Calculated properties

Compound & Space group & System & experiment & Method & Remark & Average volume per atom [Å3/atom] \\
\hline
antifluorite Li2Te & Fm-3m & (001) plane strained biaxially by -1% & unstrained Li2Te (Fm-3m): volume = 22.93 Å³/atom (diffraction) & PBEsol & - & 22.0 \\
CaPt5Bi6 & R32 & - & - & PET-OMat-S (machine-learned potential) & - & 25.1 \\
RbMg4P2Sb & P4/mmm & - & - & r2SCAN+D3(BJ) & - & 26.1 \\
α-NbPd3 & - & - & volume = 15.01 Å³/atom (diffraction) & PET-MAD-S 1.6 (machine-learned potential) & - & 15.3 \\
Sc2CrAuC & P4/mmm & under 4 GPa pressure & - & r2SCAN+rVV10 & - & 15.5 \\
cubic MgO2 & - & under uniaxial strain of +1.5% in the [001] direction & - & MACE-MPA-0 (machine-learned potential) & - & 9.9 \\
quartz (SiO2) & P3221 & - & volume = 12.54 Å³/atom (diffraction) & r2SCAN & - & 12.6 \\
GeSb2Te4 & R3m & (0001) plane strained biaxially by -2% & - & r2SCAN+rVV10 & - & 30.8 \\
SrCaLa4In2N2 & I4/mmm & +1.2% uniaxial strain along [110] & - & PBEsol & - & 26.0 \\
Nb3RuCN2 & Imm2 & - & - & PBEsol & - & 11.5 \\
GaB2As3 & Imm2 & - & - & r2SCAN & - & 16.4 \\
In2Ga2SbAs3 & P4mm & - & - & HISS & - & 22.3 \\
MgZrPdZn & F-43m & - & - & rev-vdW-DF2 & - & 17.3 \\
W3P & Pm-3n & - & - & r2SCAN+SOC & - & 14.7 \\
SnZnS2 & P63mc & - & - & r2SCAN+rVV10 & - & 23.3 \\
Ta5Mo2 & R-3m & - & - & PBEsol & - & 16.9 \\
Au4AgIn & C2/m & under uniaxial strain of +0.8% in the [001] direction & - & LDA & - & 17.2 \\
CdSiP2 & I-42d & +1.5% uniaxial strain along [100] & - & PET-OMAD-S (machine-learned potential) & - & 21.0 \\
BaCa2La & P4/mmm & - & - & BLYP & doubtful: it relaxed to a cell whose proportions differ from the given one's by over 8% & 44.8 \\
Nb2PbC & P63/mmc & - & - & PBEsol & - & 16.1 \\
LiO & P-62m & under uniaxial strain of +2% in the [1-100] direction & unstrained LiO (P63/mmc): volume = 8.37 Å³/atom (diffraction) & optB88-vdW & - & 8.5 \\
CuPt-ordered InAlP2 & R3m & under 3 GPa pressure & - & PBEsol & - & 22.0 \\
LiPF6 & Fm-3m & - & - & PET-MAD-S 1.6 (machine-learned potential) & - & 12.0 \\
Mn2IrGe & P4/mmm & - & - & PBEsol & - & 12.9 \\